Calculated properties

1. MgCdZn2O4 (space group P3m1), +2% biaxial strain in the (11-20) plane, other dimensions held: PBEsol computed minimum vertical band gap 0.478 eV
2. Na2H2OTe (space group Pm), -3% uniaxial strain along [010]: GW (G₀W₀@PBEsol) computed minimum vertical band gap 3.287 eV
3. Rb2SeCl3I3 (space group R3m), at 6 GPa: PBE+D3(BJ) computed minimum vertical band gap 0.794 eV
4. HfTiO4 (space group Pmmm), -1.5% uniaxial strain along [010]: PBE0 computed minimum vertical band gap 4.217 eV
5. cubic potassium hexachlorotellurate, at 2 GPa: B3LYP computed minimum vertical band gap 3.796 eV
6. Ba3Pb2 (space group P43212): HSE06 computed minimum vertical band gap 0.890 eV
7. MgZn4O5 (space group C2/m): HSE06@PBE computed minimum vertical band gap 3.629 eV; vs lab value: Zn0.8Mg0.2O (alloy, Fm-3m): smallest direct gap 4.73 eV (film, abstract says band gap)
8. Mg5Cd3S8 (space group P222), +1% uniaxial strain along [100], other dimensions held: HSE06@PBE computed minimum vertical band gap 3.364 eV
9. vacancy-ordered double perovskite cesium hexachlorostannate, on the lattice of Tl2SnCl6: r2SCAN0 computed minimum vertical band gap 4.786 eV; vs lab value: unstrained Cs2SnCl6 (cubic vacancy-ordered perovskite, Fm-3m): optical gap 4.4 eV (powder, optical absorption)
10. In4SeS3 (space group P1), +1.5% biaxial strain in the (001) plane, other dimensions held: HSE06@PBE computed minimum vertical band gap 2.142 eV
11. InGaSSe, sheet: PBEsol+D3(BJ) computed minimum vertical band gap 1.334 eV
12. InGaN2 (space group P3m1), -3% uniaxial strain along [11-20], other dimensions held: PBE0@PBE computed minimum vertical band gap 1.976 eV; vs lab value: In0.5Ga0.5N (alloy, wurtzite, P63mc): band gap 1.75 eV (film, 295 K, optical absorption)